Simulation summary

| crystal | symmetry | case | method | remark | result | observed |
|---|---|---|---|---|---|---|
| RbAuIBr2 | No. 2 | - | PW91 | doubtful: it includes the strain energy of another functional's geometry | energy of mixing ΔE_mix (reference states: RbAuI3 and RbAuBr3, both in space group C2/m) -2.658 meV/atom | - |
| alpha-quartz BeF2 | - | (0001) slab, 7.0 Å film | SevenNet-l3i5+D3(BJ) (machine-learned potential) | - | surface formation energy 0.96 J/m2 | - |
| CdZn3O4 | Cm | (010) surface, 5.0 Å film | PBEsol | - | valence band maximum below the vacuum level 5.95 eV | - |
| AlGaO3 | No. 161 | (11-20) slab, 7.3 Å film | SevenNet-l3i5 (machine-learned potential) | - | surface formation energy 1.48 J/m2 | - |
| shandite-type Pd3Pb2S2 | - | - | PBE | - | calculated energy separation between the highest filled and lowest empty states 0.000 eV | - |
| Cd2ZnSTe2 | No. 8 | (010) slab, 4.4 Å film | GLLB-SC | - | calculated Eg^dir 3.651 eV | - |
| NaMnO2 | P2/c | - | PBE | - | largest atomic spin magnetic moment 3.055 μ_B | NaMnO2 (C2/m): ordered moment 2.92 μB (for Mn) |
| CuH2AsO4 | No. 33 | V_H^{0} defect (site 2 of 2), 32-atom cell | PBE | - | calculated largest gap near EF 0.563 eV; calculated energy separation between the highest filled and lowest empty states 0.000 eV | - |